Calculated properties

HSE06 gives Hf2RuNiBi2 (I-42d) a calculated energy gap of 0.63 eV.
r2SCAN+D3(BJ) gives C2H6Se6 (P21/c) (uniaxially strained by -0.5% along [010]) a calculated energy gap of 0.58 eV.
PBEsol+DMFT gives Ca4Co3Ir3Pb2 (R-3m) a calculated energy gap of 0.00 eV.
WC predicts that tetragonal zircon BVO (I41/amd) has a calculated energy gap of 2.66 eV.
PBEsol gives NaLaIn2I6 (R3) a calculated energy gap of 2.28 eV.
r2SCAN+D3(BJ) predicts that CuZnAlO3 (P3m1) has a calculated energy gap of 0.21 eV.
PBEsol gives Sn9Si7 (P3m1) ((0001) in-plane biaxial strain of +1.5%) a calculated energy gap of 0.00 eV.
TPSS gives niobium arsenide (I41md) a calculated energy gap of 0.00 eV. In the lab, NbAs (I41md) shows a band gap of 0 eV (metallic, no gap).
PBEsol+DMFT predicts that Hf2NbSe2Te4 (P3m1) has a calculated energy gap of 0.00 eV.
GFN1-xTB (tight binding) predicts that Ti4PtSe10 (P-3m1) has a calculated energy gap of 0.00 eV.
r2SCAN-L predicts that Pd2Ni (Pnma) (spins ferromagnetic) has a calculated energy gap of 0.00 eV.
HSE06+D3(BJ) gives C8H10N2O6 (P1) a calculated energy gap of 4.37 eV.
vdW-DF-cx gives C5H4Br2OS2 (C2/c) (at 2 gigapascals) a calculated energy gap of 2.27 eV.
MS0 gives C6H8Cl2N2Ni (P2/c) (at 4.5 gigapascals) a calculated energy gap of 1.35 eV.
HSE06 gives Cd5S2SeTe2 (R-3m) a calculated energy gap of 0.00 eV.
r2SCAN+rVV10+SOC predicts that Pb2H7NS (Cc) has a calculated energy gap of 1.48 eV.
PBEsol gives SnSi7 (P-4m2) (on the lattice of GeSi7) (remark: doubtful: the gap is so narrow that the bands may be crossed or inverted) a calculated energy gap of 0.03 eV.
r2SCAN-L predicts that C8H12N4 (P-1) has a calculated energy gap of 3.10 eV.
optB86b-vdW predicts that Hf3TaSiGe (Ama2) has a calculated energy gap of 0.00 eV.
HISS gives Ca2CoPt3 (C2/m) a calculated energy gap of 0.00 eV.
HSE06 predicts that Pb4Sn3Se7 (R3m) has a calculated energy gap of 0.28 eV.
AM05 gives CaY3Al8 (R3m) (-3% equibiaxial strain in (0001), other strain components zero) a calculated energy gap of 0.00 eV.
r2SCAN gives MgCdCu3Ga (P63mc) a calculated energy gap of 0.00 eV.
PBE0-1/3 predicts that MgHg4SeTe4 (R3m) has a calculated energy gap of 1.03 eV.